Ca2RhN2 (I4/mmm)
functional: GGA-PBEsol
ρ(300 K): 37.7 micro-ohm cm

hexagonal close-packed zinc metal, started as hcp
functional: GGA-PBEsol
ρ(300 K): 5.5 micro-ohm cm
expt.: resistivity 5.9 μΩ cm (cph)

Nb3Sb (Pm-3n)
functional: GGA-PBEsol
ρ(300 K): 57.6 micro-ohm cm
expt.: resistivity 72 μΩ cm (single crystal, 300 K, four-probe ac)

TaRu7 (P-6m2)
functional: r²SCAN
ρ(300 K): 15.8 micro-ohm cm

Y3Ir2Zn (P4/mmm), on the lattice of Y3Ir2Au
functional: GGA-PBEsol
ρ(300 K): 19.7 micro-ohm cm

Ti6PtTe2 (P-62m)
functional: GGA-PBEsol
ρ(300 K): 68.4 micro-ohm cm

LaIrAl5 (P4/mmm)
functional: GGA-PBEsol
ρ(300 K): 13.2 micro-ohm cm

copper dialuminide (CuAl2) (Cmmm)
functional: GGA-PBEsol
ρ(300 K): 5.6 micro-ohm cm
expt.: CuAl2 (body-centered tetragonal, I4/mcm): resistivity 8 μΩ cm

PtCuGa4 (P4/mmm)
functional: GGA-PBEsol
ρ(300 K): 10.3 micro-ohm cm

W3C2 (R-3c)
functional: GGA-PBEsol
ρ(300 K): 61.2 micro-ohm cm

SrZnInSi2 (Imm2)
functional: r²SCAN
ρ(300 K): 31.8 micro-ohm cm

SrYAg2 (P4/mmm), on the lattice of SrCaAg2
functional: r²SCAN
ρ(300 K): 22.6 micro-ohm cm

NiSi2 (Fm-3m), +2% biaxial strain in the (001) plane
functional: r²SCAN
ρ(300 K): 11.5 micro-ohm cm
expt.: unstrained NiSi2 (Fm-3m): resistivity 50 μΩ cm (295 K)

HfMo2NbN4 (Pmm2)
functional: r²SCAN
ρ(300 K): 47.6 micro-ohm cm

CaPd5Si (P4/mmm)
functional: r²SCAN
ρ(300 K): 7.7 micro-ohm cm

Sc3Ru2Pt (Cmmm)
functional: GGA-PBEsol
ρ(300 K): 5.2 micro-ohm cm

W7Cu (C2/m), on the lattice of W7Ag
functional: r²SCAN
ρ(300 K): 17.4 micro-ohm cm

titanium monoarsenide (TiAs) (P63/mmc), at 7.5 GPa
functional: r²SCAN
ρ(300 K): 29.8 micro-ohm cm

HfZnNiAl (P63mc)
functional: GGA-PBEsol
ρ(300 K): 49.2 micro-ohm cm

dimagnesium stannide (Mg2Sn) (P63/mmc), on the lattice of Mg2Ga
functional: GGA-PBEsol
ρ(300 K): 7.0 micro-ohm cm

ZrAuCu2 (Pmm2), on the lattice of ZrAuAg2
functional: GGA-PBEsol
ρ(300 K): 37.4 micro-ohm cm

Au3Zn (P4/mmm)
functional: GGA-PBEsol
ρ(300 K): 5.6 micro-ohm cm

HfZrInAl (P4mm)
functional: GGA-PBEsol
ρ(300 K): 22.3 micro-ohm cm

Zr2PtPd (Cmmm), on the lattice of Ti2PtPd
functional: GGA-PBEsol
ρ(300 K): 9.1 micro-ohm cm